Computed values

Q: What does r2SCAN+rVV10 give for Na2PdAs2 (space group Cmcm)?
A: The heat of formation is -0.5 eV atom⁻¹.

Q: What does r2SCAN+rVV10 give for NaAlSiSe4 (space group I222)?
A: The heat of formation is -0.9 eV atom⁻¹.

Q: What does r²SCAN give for antiperovskite Ni3CdC?
A: The heat of formation is 0.0 eV atom⁻¹.

Q: What does r²SCAN give for RbHTe (space group P63mc)?
A: The heat of formation is -0.6 eV atom⁻¹.

Task: estimate the r²SCAN result for SrAlSiN3 (space group Cc).
Answer: heat of formation -1.5 eV atom⁻¹

Task: estimate the r2SCAN+rVV10 result for Cd3In (space group Pm-3m).
Answer: heat of formation 0.0 eV atom⁻¹

Q: What does r2SCAN+rVV10 give for Li2Hg3PbBi4 (space group P4/mmm)?
A: The heat of formation is -0.1 eV atom⁻¹.

Q: What does rev-vdW-DF2 give for lithium zinc nitride (space group P63mc)?
A: The heat of formation is -0.3 eV atom⁻¹.
As measured, LiZnN (F-43m) has a formation enthalpy of -137 kJ/mol (powder, high-temperature oxide melt drop solution calorimetry).

Q: What does r2SCAN+rVV10 give for Ba2CuP2 (space group C2/m)?
A: The heat of formation is -0.8 eV atom⁻¹.

Q: What does LDA give for LiAl(CN2)2 (space group Pnnm)?
A: The heat of formation is -0.7 eV atom⁻¹.

Task: estimate the HSE06 result for Zn2(NH2)F3 (space group Cm).
Answer: heat of formation -1.6 eV atom⁻¹

Q: What does r²SCAN give for Hg2InNbF6 (space group R3)?
A: The heat of formation is -2.4 eV atom⁻¹.

Q: What does r²SCAN give for MgRh5Hg2B2 (space group P4/mbm)?
A: The heat of formation is -0.2 eV atom⁻¹.

Q: What does r²SCAN give for PbY2Th2O6 (space group I4/mmm)?
A: The heat of formation is -3.5 eV atom⁻¹.

Task: estimate the HSE06 result for LaMoBO6 (space group P21).
Answer: heat of formation -2.7 eV atom⁻¹

Q: What does HSE06 give for Li4SrTeS2 (space group R-3m)?
A: The heat of formation is -1.5 eV atom⁻¹.